DFT results

When La$_{4}$Au$_{3}$Ga (space group Pmm2, #25) is calculated with PET-OMat-S (machine-learned potential) (remark: without LO-TO splitting), the maximum zone-center phonon frequency (no LO-TO splitting) is 137 1/cm.

When ScBN2 (space group C2/m) (-1% uniaxial strain along [100]) is calculated with DFT-PBEsol, the electronic density of states near the Fermi level (within about 0.2 eV) is 0.104 states/eV per atom, the strain energy is 1.002 meV atom⁻¹ and the uniaxial tensile stress (negative in compression) is -3.717 GPa.

When P$_{8}$S$_{9}$ (space group R-3m, #166) is calculated with HSE06+D3(BJ), the calculated VBM–CBM gap is 0.69 eV.

When BaSrRhH$_{5}$ (space group Imm2, #44) (-2.4% uniaxial strain along [100]) is calculated with DFT-HSE06 (remark: doubtful: the k-points may have missed a band edge, or a crossing of bands), the calculated VBM–CBM gap is 1.03 eV.

We ran MACE-MPA-0 (machine-learned potential) on Al4CO4 (space group Cmc21) (-1% uniaxial strain along [100]) and found that its mean atomic volume is 12.6 Å^3/atom. Experimentally, unstrained Al4CO4 (Cmc21) has a volume of 12.46 Å³/atom (diffraction).

When BeZrIrAl (space group P-42m, #111) is calculated with r2SCAN-L, the electronic density of states near the Fermi level (within about 0.4 eV) is 0.344 states/eV per atom.

We ran BEEF-vdW on Y$_{2}$Au$_{2}$ZnHg$_{2}$ (space group P-1, #2) (P-1 order with 75% unlike pairs) (remark: doubtful: it includes the strain energy of another functional's geometry) and found that its formation energy per atom is -0.39 eV per atom.

When GaBAs$_{2}$ (space group R3m, #160) is calculated with PET-OMat-S (machine-learned potential), the mean atomic volume is 18.6 Å^3/atom.

We ran MACE-MPA-0 (machine-learned potential) on PtCoAl (space group P-62m, #189) and found that its wavenumber of the lowest-lying optical phonon at the Brillouin zone centre (negative if imaginary) is 55.46 1/cm.

We ran BEEF-vdW on FeNi4Zn3 (space group P4/mmm) (+2% biaxial strain in the (001) plane) and found that its magnetization M is 0.45 μB per atom.

When La$_{4}$PtO$_{8}$ (space group Cmmm, #65) is calculated with M06-HF, the calculated lowest direct band-gap energy E$_{dir}$ is 10.19 eV.

We ran DFT-PBEsol on Ag2In4BiSbSe4 (space group C222) and found that its G$_{H}$ is 14.44 GPa, its Hill Young's modulus E$_{H}$ is 39.32 GPa, its polycrystalline Poisson's ratio ν (Hill average) is 0.362, its v$_{L}$ (polycrystal) is 3.314 km s⁻¹, its speed of sound (shear waves, polycrystal) is 1.543 km s⁻¹ and its elastic Debye temperature θ$_{D}$ is 166.2 K.

When C$_{8}$H$_{7}$AsO$_{2}$ (space group P2$_{1}$, #4) is calculated with PBE0+SOC, the calculated lowest direct band-gap energy E$_{dir}$ is 4.358 eV.

We ran TASK on Ga$_{4}$Al$_{4}$TeSe$_{7}$ (space group P3m1, #156) (+0.75% biaxial strain in the (0001) plane) and found that its calculated VBM–CBM gap is 1.68 eV.

When LaCoIn$_{6}$ (space group P4/mmm, #123) is calculated with rev-vdW-DF2, the electronic density of states near the Fermi level (within about 0.2 eV) is 0.449 states/eV per atom.

When Cl (space group Cmce, #64) is calculated with r2SCAN+D3(BJ), the mean atomic volume is 26.0 Å^3/atom. Measurements on it find a volume of 27.53 Å³/atom (22 K, diffraction).

We ran PBEsol+DMFT on Mn$_{2}$V$_{3}$AlS$_{8}$ (space group R-3m, #166) (on the lattice of Mn2Cr3AlS8) and found that its largest paramagnetic-state d-shell local moment at long times is 4.677 μ_B and its largest instantaneous d-shell magnetic moment is 4.715 μ_B.

When CdBeSeTe (space group R3m, #160) is calculated with PBEsol+D3(BJ), the mean atomic volume is 24.0 Å^3/atom.

When Zr2CrWTa4C8 (space group P-1) (+1.5% biaxial strain in the (001) plane) is calculated with DFT-r2SCAN, the lattice constant a is 5.577 angstrom, the lattice parameter b is 6.431 angstrom, the c lattice constant is 6.320 angstrom, the ρ$_{calc}$ is 11.16 g/cc, the mean NN distance is 2.201 angstrom and the minimum distance from Ta to its nearest neighbors is 2.158 angstrom.

When Ca$_{3}$Ga$_{4}$Al$_{2}$ (space group C2/m, #12) is calculated with PET-MAD-S 1.6 (machine-learned potential), the G$_{H}$ is 35.77 GPa, the Hill Young's modulus E$_{H}$ is 86.90 GPa, the polycrystalline Poisson's ratio ν (Hill average) is 0.215, the v$_{L}$ (polycrystal) is 5.110 km s⁻¹, the speed of sound (shear waves, polycrystal) is 3.079 km s⁻¹ and the elastic Debye temperature θ$_{D}$ is 360.9 K.

When PbMgS$_{2}$ (space group I-42d, #122) is calculated with DFT-PBEsol, the mean atomic volume is 27.9 Å^3/atom.

We ran vdW-DF-cx on Cs$_{2}$LiInCl$_{6}$ (space group Fm-3m, #225) and found that its G$_{H}$ is 16.12 GPa, its Hill Young's modulus E$_{H}$ is 39.99 GPa, its second-order elastic constant C$_{11}$ is 45.50 GPa, its second-order elastic constant C$_{12}$ is 15.76 GPa and its second-order elastic constant C$_{44}$ is 17.01 GPa.

We ran SCAN on Mo$_{2}$Cu$_{3}$ (space group P4/nmm, #129) and found that its electronic density of states near the Fermi level (within about 0.2 eV) is 0.610 states/eV per atom.

When wurtzite InN (space group P63mc) (+4.5% shear strain between [11-20] and [1-100]) is calculated with MACE-MPA-0 (machine-learned potential), the strain energy is 5.184 meV atom⁻¹ and the tangential stress is 2.277 GPa.

When Ca$_{2}$ZrPdO$_{6}$ (space group Fm-3m, #225) is calculated with OFR2, the m$_{h}$* (harmonic average over directions) is 1.922 m0.

We ran PET-OMat-S (machine-learned potential) on Ta$_{4}$Co$_{3}$Ir$_{3}$Al$_{6}$ (space group Fmm2, #42) (Fmm2 order with 50% unlike pairs) and found that its energy measured from that of the Fmm2 ordering with an unlike-pair fraction of 75% is -1.353 meV atom⁻¹.

When α-KrF2 (space group I4/mmm) is calculated with HSE06+D3, the calculated VBM–CBM gap is 5.42 eV.

We ran DFT-PBEsol on PtCoNi$_{6}$ (space group Pmm2, #25) and found that its mean atomic volume is 11.1 Å^3/atom.

We ran rVV10 on C$_{6}$Br$_{4}$S$_{4}$ (space group P2$_{1}$/c, #14) and found that its calculated lowest direct band-gap energy E$_{dir}$ is 1.024 eV.

We ran DFT-r2SCAN on GaAl$_{4}$AsSb$_{4}$ (space group Imm2, #44) (at 1 GPa) and found that its CBM effective mass is 0.14 m0.

We ran DFT-HSE06 on MgRh$_{4}$Al$_{3}$ (space group Cmmm, #65) and found that its electronic density of states near the Fermi level (within about 0.2 eV) is 0.129 states/eV per atom.

When NaAgI$_{6}$ (space group P-1, #2) (-0.75% biaxial strain in the (001) plane) is calculated with LC-ωPBE (remark: doubtful: it relaxed to a cell whose proportions differ from the given one's by over 8%), the calculated lowest direct band-gap energy E$_{dir}$ is 5.461 eV, the strain energy is 0.203 meV atom⁻¹ and the mean in-plane stress (negative in compression) is -0.098 GPa.